Volume: theory against experiment

Cs4Re6S13 (C2/c)
- calculated, r2SCAN+rVV10: 24.87 Å³/atom
- expt.: 25.29 Å³/atom (diffraction)

Cu(IO3)2·2H2O (P21/c)
- calculated, r2SCAN+rVV10: 11.25 Å³/atom
- expt.: 11.73 Å³/atom (diffraction)

K2EuSiSe5 (P21/c)
- calculated, r2SCAN+D3: 27.78 Å³/atom
- calculated, DFT-PBE: 29.31 Å³/atom
- calculated, rev-vdW-DF2: 27.92 Å³/atom
- calculated, DFT-r2SCAN: 28.52 Å³/atom
- calculated, DFT-PBEsol: 27.33 Å³/atom
- calculated, DFT (LDA): 26.05 Å³/atom
- calculated, B3LYP: 31.68 Å³/atom
- calculated, PBE0: 29.41 Å³/atom
- expt.: 28.44 Å³/atom (171 K, diffraction)

PuNi3 (R-3m)
- calculated, DFT-r2SCAN: 14.04 Å³/atom
- calculated, SevenNet-l3i5 (machine-learned potential): 14.31 Å³/atom
- calculated, DFT-PBEsol: 13.56 Å³/atom
- expt.: 14.64 Å³/atom (diffraction)

C15 LaNi2 (Fd-3m)
- calculated, optPBE-vdW: 16.97 Å³/atom
- calculated, DFT-PBEsol: 15.77 Å³/atom
- calculated, rVV10: 17.21 Å³/atom
- calculated, DFT-PBE: 16.72 Å³/atom
- calculated, DFT-r2SCAN: 16.28 Å³/atom
- calculated, DFT-HSE06: 16.36 Å³/atom
- calculated, r2SCAN+rVV10: 16.03 Å³/atom
- calculated, DFT (LDA): 15.28 Å³/atom
- expt.: 16.29 Å³/atom (diffraction)
- expt.: 16.80 Å³/atom (diffraction)

CsC3ON3 (P21/c)
- calculated, DFT-r2SCAN: 17.85 Å³/atom
- expt.: 18.08 Å³/atom (296 K, diffraction)

CePd2Ga3 (P6/mmm)
- calculated, DFT-r2SCAN: 17.94 Å³/atom
- calculated, r2SCAN+rVV10: 17.69 Å³/atom
- expt.: 17.88 Å³/atom (diffraction)

C10H12N2 (Cc)
- calculated, r2SCAN+rVV10: 8.47 Å³/atom
- calculated, r2SCAN+D3(BJ): 8.505 Å³/atom
- calculated, SCAN+rVV10: 8.316 Å³/atom
- calculated, rVV10: 8.593 Å³/atom
- expt.: 8.86 Å³/atom (100 K, diffraction)

C12H12Br6N6Re (P-1)
- calculated, r2SCAN+rVV10: 13.29 Å³/atom
- expt.: 13.48 Å³/atom (287 K, diffraction)

KSnPS4 (P21/c)
- calculated, DFT-r2SCAN: 26.85 Å³/atom
- expt.: 24.97 Å³/atom (100 K, diffraction)

PrZn2Al2 (I4/mmm)
- calculated, DFT-r2SCAN: 19.22 Å³/atom
- expt.: 19.64 Å³/atom (diffraction)

alpha-Dy2S3
- calculated, DFT-PBE: 21.62 Å³/atom
- calculated, DFT-PBEsol: 20.63 Å³/atom
- calculated, PBE0: 21.36 Å³/atom
- calculated, r2SCAN+D4: 21.23 Å³/atom
- calculated, DFT (LDA): 20.07 Å³/atom
- calculated, BLYP: 23.05 Å³/atom
- calculated, DFT-r2SCAN: 21.45 Å³/atom
- calculated, DFT-HSE06: 21.35 Å³/atom
- expt.: 21.40 Å³/atom (diffraction)

SmBi (Fm-3m)
- calculated, DFT-r2SCAN: 33.12 Å³/atom
- calculated, r2SCAN+rVV10: 32.57 Å³/atom
- expt.: 32.19 Å³/atom (diffraction)

Tl3AsS4 fangite
- calculated, BEEF-vdW: 31.78 Å³/atom
- calculated, DFT (LDA): 24.98 Å³/atom
- calculated, DFT-PBE: 30.3 Å³/atom
- calculated, DFT-r2SCAN: 28.54 Å³/atom
- calculated, DFT-HSE06: 29.87 Å³/atom
- calculated, r2SCAN+D4: 28.01 Å³/atom
- calculated, SCAN: 28.17 Å³/atom
- calculated, PBE0: 29.74 Å³/atom
- expt.: 27.39 Å³/atom (diffraction)

C13H18Cl2FeN4O (P1)
- calculated, r2SCAN+rVV10: 9.98 Å³/atom
- expt.: 10.32 Å³/atom (110 K, diffraction)

TlF (P4/nmm)
- calculated, vdW-DF3-opt2: 21.3 Å³/atom
- calculated, r2SCAN+rVV10: 20.34 Å³/atom
- calculated, r2SCAN+rVV10+SOC: 20.18 Å³/atom
- calculated, vdW-DF-cx: 20.93 Å³/atom
- calculated, rVV10: 21.5 Å³/atom
- calculated, DFT (LDA): 18.79 Å³/atom
- expt.: 21.91 Å³/atom (diffraction)